Calculated properties

Hf2O8SiTi in Cmm2 (biaxial ε∥ = -2%, (100) plane) was studied in DFT (PBE), where its computed min. direct gap equals 2.171 eV.
PSc in Fm-3m (keeping the ScAs lattice) was studied in r2SCAN+rVV10 (remark: without LO-TO splitting), where its highest Γ-point phonon frequency equals 249 cm^-1.
Within HSE06 hybrid DFT, an isolated sheet of Sb2SeTe2 is found to have a computed min. direct gap of 1.250 eV.
Ba5Si3 in I4/mcm was studied in MACE-MPA-0 (machine-learned potential), where its bulk elastic modulus equals 27 GPa.
PTa in I41md (-2.4% strain along [100], no Poisson relaxation) was studied in rSCAN, where its computed Eg equals 0.0 eV. As measured, unstrained PTa (I41md) has a band gap of 0 eV (metallic, no gap).
SrHfO3 in P4mm was studied in HSE06@PBE, where its computed Eg equals 5.6 eV. In experiments on SrHfO3 (cubic perovskite, Pm-3m), the band gap is 6.1 eV.
Within DFT-LDA, BaCaCl2F2 in P4mm (uniaxial strain ∥ [001]: -1.6%) (remark: without LO-TO splitting) is found to have a highest Γ-point phonon frequency of 323 cm^-1.
Within DFT (PBEsol), In4N5Y in I4/m (biaxial ε∥ = -1.5%, (001) plane) is found to have a directionally averaged hole effective mass (harmonic mean) of 0.696 m_0, an energy relative to the unstrained structure of 6.438 meV/atom and an average in-plane stress (tensile positive) of -5.336 GPa.
CdF3H3Ti in Pmmm was studied in rev-vdW-DF2, where its density of states within about 0.2 eV of the Fermi energy equals 0.126 states/eV per atom, its spin polarization near the Fermi level equals 63.84 % and its maximum site-projected spin moment equals 0.376 Bohr magnetons.
Na5NiO4 in Pmn21 was studied in r2SCAN meta-GGA, where its net spin moment equals 0.0 Bohr magnetons per atom.
As4CsNi4Y in C2/m was studied in MACE-MPA-0 (machine-learned potential), where its frequency of the lowest Γ-point optical mode (negative values denote imaginary frequencies) equals 34.36 cm^-1.
Within MACE-MPA-0 (machine-learned potential), Ag2GeO2 in C2/c (+1% uniaxial strain along [001]) is found to have a V/N of 16 Å^3/atom.